Computed values

ferroelectric lithium niobate, +0.8% [11-20] uniaxial strain; SevenNet-0 (machine-learned potential) (remark: without LO-TO splitting); highest optical phonon frequency at Γ 837 cm⁻¹; vs lab value: unstrained LiNbO3 (R-3): highest zone-centre phonon 738 cm⁻¹ (powder, Raman scattering)
Li2CeYSe4 [C2/m]; MACE-MPA-0 (machine-learned potential) (remark: without LO-TO splitting); highest optical phonon frequency at Γ 231 cm⁻¹
Na2Li2OTe [R-3m]; GGA-PBE (remark: doubtful; without LO-TO splitting); highest optical phonon frequency at Γ 444 cm⁻¹
CsCl-type YZn; PET-OMat-S (machine-learned potential) (remark: without LO-TO splitting); highest optical phonon frequency at Γ 137 cm⁻¹
RhPb [P63/mmc], in the RhSn lattice; GGA-PBE (remark: without LO-TO splitting); highest optical phonon frequency at Γ 203 cm⁻¹
TaNbP2 [Imm2], (010)-plane biaxial strain: +2.4%; SevenNet-0 (machine-learned potential) (remark: without LO-TO splitting); highest optical phonon frequency at Γ 310 cm⁻¹
Mg3ZnO4 [Cmmm], -3% biaxial strain in the (001) plane, other dimensions held; rigid-ion Morse (force field) (remark: without LO-TO splitting); highest optical phonon frequency at Γ 765 cm⁻¹
Zn2STe [P63mc]; PET-OMat-S (machine-learned potential) (remark: without LO-TO splitting); highest optical phonon frequency at Γ 306 cm⁻¹
HfCo [Pm-3m], on the lattice of TiCo; MACE-MPA-0 (machine-learned potential) (remark: without LO-TO splitting); highest optical phonon frequency at Γ 212 cm⁻¹
zirconium nitride [P63/mmc], biaxially strained by +1.6% in the (0001) plane, cell otherwise fixed; r²SCAN (remark: without LO-TO splitting); highest optical phonon frequency at Γ 609 cm⁻¹
NaAuCl2 [P4/mmm]; GGA-PBE (remark: without LO-TO splitting); highest optical phonon frequency at Γ 213 cm⁻¹
L12 Ag3Mg [Pm-3m]; PET-OMAD-S (machine-learned potential) (remark: without LO-TO splitting); highest optical phonon frequency at Γ 229 cm⁻¹